α-GdB3O6 by DFT (PBEsol) → length of lattice vector a 9.644 angstrom, lattice parameter b 8.012 angstrom, unit cell dimension c 6.210 angstrom, density 4.886 g cm⁻³, avg. NN distance rNN 1.470 angstrom, β angle of the conventional unit cell 126.0 degrees; vs experiment: b = 8.026 Å (295 K, Rietveld refinement of X-ray powder diffraction, on the paper's own axes)
Au4O3S3 [C2], +1% biaxial strain in the (001) plane by DFT-LDA → length of lattice vector a 10.94 angstrom, lattice parameter b 4.541 angstrom, unit cell dimension c 8.410 angstrom, density 9.423 g cm⁻³, avg. NN distance rNN 2.106 angstrom, shortest bond length from Au to its first coordination sphere 2.004 angstrom
PbMgS2 [R3m], at 6 GPa by DFT-LDA → length of lattice vector a 3.835 angstrom, unit cell dimension c 22.65 angstrom, density 5.107 g cm⁻³, avg. NN distance rNN 2.433 angstrom, shortest bond length from Pb to its first coordination sphere 2.664 angstrom, maximum distance from Pb to its first-shell neighbors 2.664 angstrom
Mn4Te3Se [R-3m], -0.75% uniaxial strain along [0001] by DFT (PBEsol) → length of lattice vector a 7.912 angstrom, unit cell dimension c 9.572 angstrom, density 6.543 g cm⁻³, avg. NN distance rNN 2.786 angstrom, shortest bond length from Te to its first coordination sphere 2.786 angstrom, maximum distance from Te to its first-shell neighbors 2.786 angstrom
NaPO3 [R-3c, #167], (0001)-plane biaxial strain: -3% by DFT (r2SCAN) → length of lattice vector a 5.179 angstrom, unit cell dimension c 16.55 angstrom, density 2.642 g cm⁻³, avg. NN distance rNN 1.645 angstrom, shortest bond length from P to its first coordination sphere 1.476 angstrom, maximum distance from P to its first-shell neighbors 1.476 angstrom; vs experiment: unstrained NaPO3 (Pnma): density = 2.49 g/cm³
BaAg2HfTe4 [Cmm2, #35], 4 GPa by DFT (PBE) → length of lattice vector a 8.428 angstrom, lattice parameter b 10.22 angstrom, unit cell dimension c 5.713 angstrom, density 7.029 g cm⁻³, avg. NN distance rNN 2.806 angstrom, average of the 4 shortest interatomic distances from the Hf site 2.697 angstrom
SnBiSbS4 [I-4m2, #119], 1 GPa by DFT (PBE) → length of lattice vector a 5.637 angstrom, unit cell dimension c 11.19 angstrom, density 5.396 g cm⁻³, avg. NN distance rNN 2.770 angstrom, shortest bond length from S to its first coordination sphere 2.715 angstrom, maximum distance from S to its first-shell neighbors 2.880 angstrom
HgGa2S4 [Ama2, #40], (001)-plane biaxial strain: -1.2% by DFT (r2SCAN) → length of lattice vector a 7.676 angstrom, lattice parameter b 7.713 angstrom, unit cell dimension c 10.76 angstrom, density 4.883 g cm⁻³, avg. NN distance rNN 2.306 angstrom, shortest bond length from S to its first coordination sphere 2.217 angstrom; vs experiment: unstrained HgGa2S4 (chalcopyrite type, I-4): density = 4.95 g/cm³
LiScFe2O4 [P4/mmm, #123], 4 GPa by DFT (PBE) → length of lattice vector a 3.729 angstrom, unit cell dimension c 5.675 angstrom, density 4.789 g cm⁻³, avg. NN distance rNN 1.985 angstrom, shortest bond length from Fe to its first coordination sphere 1.866 angstrom, maximum distance from Fe to its first-shell neighbors 1.866 angstrom
Bi4Sb2Te9 [C2/m, #12], ε_[010] = -1.5%, uniaxial by PBE+D3(BJ) → length of lattice vector a 20.38 angstrom, lattice parameter b 4.282 angstrom, unit cell dimension c 14.35 angstrom, density 7.526 g cm⁻³, avg. NN distance rNN 3.060 angstrom, shortest bond length from Te to its first coordination sphere 2.999 angstrom
Mn3CoNi4 [Cmmm], +0.8% biaxial strain in the (001) plane by DFT (PBE) → length of lattice vector a 5.339 angstrom, lattice parameter b 13.66 angstrom, unit cell dimension c 2.644 angstrom, density 7.897 g cm⁻³, avg. NN distance rNN 2.518 angstrom, shortest bond length from Co to its first coordination sphere 2.502 angstrom
PtNi3Ge4 [Pm], -0.5% biaxial strain in the (100) plane by DFT (PBE) → length of lattice vector a 5.495 angstrom, lattice parameter b 3.547 angstrom, unit cell dimension c 5.946 angstrom, density 9.481 g cm⁻³, avg. NN distance rNN 2.392 angstrom, shortest bond length from Pt to its first coordination sphere 2.455 angstrom
Sn3Si3C4Ge2 [P3m1, #156] by rev-vdW-DF2 → length of lattice vector a 3.354 angstrom, unit cell dimension c 20.73 angstrom, density 5.212 g cm⁻³, avg. NN distance rNN 2.085 angstrom, shortest bond length from C to its first coordination sphere 1.794 angstrom, maximum distance from C to its first-shell neighbors 2.097 angstrom
FeHg3OF6 [P63mc, #186] by PBE+U → length of lattice vector a 8.025 angstrom, unit cell dimension c 6.006 angstrom
Na2BiSbO6 [R3, #146] by DFT (r2SCAN) → length of lattice vector a 5.458 angstrom, unit cell dimension c 15.82 angstrom, density 5.771 g cm⁻³, avg. NN distance rNN 2.078 angstrom, shortest bond length from Bi to its first coordination sphere 2.100 angstrom, maximum distance from Bi to its first-shell neighbors 2.144 angstrom
cubic antiperovskite MgCNi3, 3 GPa by DFT (PBE) → length of lattice vector a 3.798 angstrom, density 6.435 g cm⁻³, avg. NN distance rNN 2.057 angstrom, shortest bond length from Ni to its first coordination sphere 1.899 angstrom, maximum distance from Ni to its first-shell neighbors 1.899 angstrom, volumetric change -1.651 %; vs experiment: MgCNi3 (Pm-3m) at ambient pressure: a = 3.812 Å (powder)
Mg6Sb3As [R-3m], at 3 GPa by DFT (r2SCAN) → length of lattice vector a 8.874 angstrom, unit cell dimension c 11.38 angstrom, density 3.761 g cm⁻³, avg. NN distance rNN 2.680 angstrom, shortest bond length from As to its first coordination sphere 2.637 angstrom, maximum distance from As to its first-shell neighbors 2.637 angstrom
Fe [I4/mmm, #139] by DFT (PBE) → length of lattice vector a 2.417 angstrom, unit cell dimension c 3.684 angstrom, density 8.614 g cm⁻³, avg. NN distance rNN 2.417 angstrom; vs experiment: Fe (Im-3m): density = 7870 kg/m³ (at STP)
Ruddlesden-Popper Sr2SnO4 [I4/mmm], -0.5% biaxial strain in the (001) plane by DFT (PBEsol) → length of lattice vector a 4.043 angstrom, unit cell dimension c 12.60 angstrom, density 5.773 g cm⁻³, avg. NN distance rNN 2.139 angstrom, shortest bond length from Sr to its first coordination sphere 2.385 angstrom, maximum distance from Sr to its first-shell neighbors 2.385 angstrom; vs experiment: unstrained Sr2SnO4 (K2MgF4 type, I4/mmm): a = 4.037, c = 12.53 Å
BaBiNiO4 [Pnma, #62] by PBE+U → length of lattice vector a 7.302 angstrom, lattice parameter b 5.911 angstrom, unit cell dimension c 11.30 angstrom
RuIr3O8 [R-3, #148], (0001)-plane biaxial strain: -1.6% by DFT (PBE) → length of lattice vector a 6.839 angstrom, unit cell dimension c 8.604 angstrom, density 11.52 g cm⁻³, avg. NN distance rNN 1.982 angstrom, shortest bond length from O to its first coordination sphere 1.980 angstrom, maximum distance from O to its first-shell neighbors 2.017 angstrom
SrCoSi2O6 [C2/c] by PBE+U → length of lattice vector a 9.968 angstrom, lattice parameter b 9.254 angstrom, unit cell dimension c 5.344 angstrom, β angle of the conventional unit cell 104.1 degrees
Ni2CuSn [F-43m, #216] by DFT (r2SCAN) → length of lattice vector a 5.933 angstrom, density 9.531 g cm⁻³, avg. NN distance rNN 2.569 angstrom
Pb2HfTiO6 [Pmm2] by DFT (PBE) → length of lattice vector a 4.066 angstrom, lattice parameter b 8.022 angstrom, unit cell dimension c 4.302 angstrom, density 8.721 g cm⁻³, avg. NN distance rNN 2.054 angstrom